Calculated properties

Cu2(PO4)Cl in P21/c by r2SCAN (remark: the magnetic order is undecided) -> largest atomic moment 0.65 μB, magnetisation 0.00 T, lead of parallel spins over the best other order -10 meV per magnetic atom
GaCrF6 in R-3 by PBE -> largest atomic moment 2.38 μB, magnetisation 0.35 T, lead of parallel spins over the best other order 2 meV per magnetic atom
Mn3Al in I4/mmm by r2SCAN -> largest atomic moment 3.61 μB, magnetisation 0.44 T, size of the spin polarisation at Fermi level 79 %, lead of parallel spins over the best other order -146.1 meV per magnetic atom
Sr2CuO3 (distrontium cuprate) in Immm by r2SCAN -> largest atomic moment 0.46 μB, magnetisation 0.00 T, lead of parallel spins over the best other order -75 meV per magnetic atom [experiment: ordered moment = 0.06 μB (orthorhombic chain cuprate, single crystal, for Cu, muon spin rotation and neutron diffraction)]
rhombohedral double perovskite Sr2CrOsO6 by r2SCAN -> largest atomic moment 2.21 μB, magnetisation 0.00 T, lead of parallel spins over the best other order -270 meV per magnetic atom [experiment: ordered moment = 2.03 μB (for Cr, give or take 0.3, at 2 K, by neutron diffraction, on a powder), saturation moment per atom = 0.022 μB (polycrystal, 4.5 K, vibrating-sample magnetometry up to 35 T)]
RbNiFeF6 in Imma by r2SCAN+U -> largest atomic moment 4.07 μB, magnetisation 0.26 T, lead of parallel spins over the best other order -41 meV per magnetic atom
GdGaAl in P63/mmc by r2SCAN -> largest atomic moment 7.21 μB, magnetisation 0.00 T, size of the spin polarisation at Fermi level 0.0 %, lead of parallel spins over the best other order -11 meV per magnetic atom
LiNiO2 (lithium nickel oxide) in P2/c by r2SCAN -> largest atomic moment 1.61 μB, magnetisation 0.00 T, lead of parallel spins over the best other order -7 meV per magnetic atom